Computed values

CsTl2NbTe4 (space group I-42m), (001) surface, 9.0 Å film by LDA => ionization potential 5.36 eV
Ir4TiSc3 (space group P4/mmm, no. 123), (110) surface plane, film thickness 10.9 Å by HISS => computed band-gap energy 0.00 eV
Ni3CoCa2P4 (space group P-4m2, no. 115), neutral V_Co, 40-atom host supercell by PBEsol+DMFT => largest long-lived d-shell local moment in the paramagnetic state 0.446 μ_B, maximum short-time (τ = 0) d-shell moment 1.460 μ_B
ZrO2 (space group Pbcn, no. 60) by PBEsol => average volume per atom 12.2 Å³/atom [experimental value: ZrO2 (P21/c): volume 11.74 Å³/atom (diffraction)]
Ra2AsI (space group R-3m, no. 166), neutral I_i, relative to the pure elements, supercell of 28 atoms by r2SCAN => E_form -0.33 eV
V2OF4 (space group C2/c, no. 15) by PBEsol => θD^el 476.4 K
auricupride (Cu3Au), Na_Cu, 1 in every 24 substituted by PBEsol => mean density of states in a window of roughly ±0.4 eV centred on EF 0.290 states/eV per atom
PtIr (space group P4/nmm, no. 129), Cu_Ir, 1 in every 16 substituted by MS-B86bl (remark: doubtful: the average over energy may be far from the value at the Fermi level itself, and can even change the other way) => mean density of states in a window of roughly ±0.4 eV centred on EF 1.093 states/eV per atom
AgCu9 (space group P4/m), neutral Cu vacancy (next to 12 Cu), 30-atom cell, Cu-rich by SOGGA (remark: doubtful: it includes the strain energy of another functional's geometry) => E_form 1.54 eV
Hg2ZnAu2Y2 (space group Cm, no. 8) by r2SCAN => average volume per atom 21.6 Å³/atom
NbTiHf2N4 (space group R3m, no. 160) by PBEsol => computed band-gap energy 0.00 eV
SnIrU (space group P-62m, no. 189), (10-10) surface plane, film thickness 6.3 Å by HSE06 => magnetic moment per atom 0.79 μB/atom